compound  symmetry  system  method  calculated min. direct gap [eV]  expt.
3C-silicon carbide  -  +1.2% uniaxial strain along [110]  HSE06  5.903  unstrained SiC (cubic, F-43m): smallest direct gap = 6.0 eV (300 K)
BiSb3Se4Te2  Pm  -  HSEsol  0.519  -
Ba4Zr3SnO12  P4/mmm  +2% biaxial strain in the (001) plane, other dimensions held  r2SCAN  3.409  -
CuAgAl2Se4  I-4  +1% biaxial strain in the (001) plane  PBEsol  0.865  -
titania  Pbcn  on the lattice of SnO2  PBEsol  2.172  unstrained TiO2 (anatase, I41/amd): smallest direct gap = 3.5 eV
InAlPAs  Pmm2  +2.4% biaxial strain in the (001) plane, other dimensions held  GW (G0W0@PBE)  1.184  -
GeSi2  C2/m  +3.6% uniaxial strain along [100]  PBEsol  0.756  -
InGaAl2N4  P3m1  -  PBEsol  1.023  -
CdZnSeS  Pmm2  -1% biaxial strain in the (001) plane  PBE  0.868  Cd0.5Zn0.5S0.5Se0.5 (wurtzite, P63mc): band gap = 2.45 eV (film, 300 K, optical transmission)
Sc2GaAlO6  P-6m2  -3% biaxial strain in the (0001) plane  GW (G0W0@PBE)  5.666  -
BN  -  sheet, +1.5% biaxial strain in its plane  HSE06  6.010  -
2H-SnS2  P-3m1  -  r2SCAN+D3(BJ)  2.262  smallest direct gap = 2.88 eV (optical measurement)
InPS2Te2  C2  -3% biaxial strain in the (001) plane  HSE06@PBE  1.029  -
GaAlAs2  Cm  +1.6% uniaxial strain along [100]  HSE06@PBE  1.758  -
MgCdS2  P3m1  -  r2SCAN  2.432  -
ZrRuN2  R-3m  -  HSE06@PBE  1.832  -
Cu3TeS3Cl  R3m  +1% biaxial strain in the (11-20) plane  PBE  0.885  -
rutile stannic oxide  -  +3% uniaxial strain along [001]  GW (G0W0@PBE)  2.141  unstrained SnO2 (rutile, P42/mnm): band gap = 3.59 eV (direct forbidden)
BaHgF4  R-3m  at 4 GPa  PBE0@PBE  5.362  -
α-vanadia  -  -  r2SCANh  3.163  smallest direct gap = 2.3 eV (powder, diffuse reflectance)
Na2Zn2CSe  P4mm  -1.5% uniaxial strain along [110]  HSE06@PBE  1.314  -
Tl2IBr  P4/mmm  -  HSEsol  2.099  -
SrMgS2  R-3m  +1% uniaxial strain along [11-20]  HSE06@PBE  4.031  -
tungsten disulphide  -  two-dimensional crystal  LDA  2.003  -